Calculations on Al2Ga2P3As (#6) (at 1.5 gigapascals) with PET-MAD-S 1.6 (machine-learned potential) yield a mean atomic volume of 20.6 Å³ per atom.
Calculations on BaSnZr2O6 (#123) with MACE-MPA-0 (machine-learned potential) yield a mean atomic volume of 15.1 Å³ per atom.
Calculations on MoP (P63/mmc) with optB88-vdW (remark: doubtful: it relaxed to a cell whose proportions differ from the given one's by over 8%) yield a mean atomic volume of 15.1 Å³ per atom. Experimentally, MoP (P-6m2) has a volume of 14.35 Å³/atom (diffraction).
Calculations on Pr2V2O7 (#227) with PET-OMat-S (machine-learned potential) yield a mean atomic volume of 12.8 Å³ per atom.
Calculations on Hf3ZrN4 (#44) with DFT (r2SCAN) yield a mean atomic volume of 11.6 Å³ per atom.
Calculations on VCoSi (#189) with PET-OMat-S (machine-learned potential) yield a mean atomic volume of 12.1 Å³ per atom. When VCoSi (Pnma) is measured, the volume is 12.23 Å³/atom (293 K, diffraction).
Calculations on TaWC2 (R-3m) (-0.8% uniaxial strain along [1-100]) with DFT-PBEsol yield a mean atomic volume of 10.6 Å³ per atom.
Calculations on GaSbP2 (#115) with PET-OMat-S (machine-learned potential) yield a mean atomic volume of 25.2 Å³ per atom.
With DFT-PBEsol, we obtain for antiperovskite Fe3GaC a mean atomic volume of 10.4 Å³ per atom.
Calculations on TiSeS (#164) (+1.6% uniaxial deformation along [11-20]) with GFN1-xTB (tight binding) (remark: doubtful: it relaxed to a cell whose proportions differ from the given one's by over 8%) yield a mean atomic volume of 18.4 Å³ per atom.
With rev-vdW-DF2, we obtain for PtPdS4 (#14) a mean atomic volume of 19.6 Å³ per atom.
With DFT-PBEsol, we obtain for Hf3Ta5N8 (#25) a mean atomic volume of 10.8 Å³ per atom.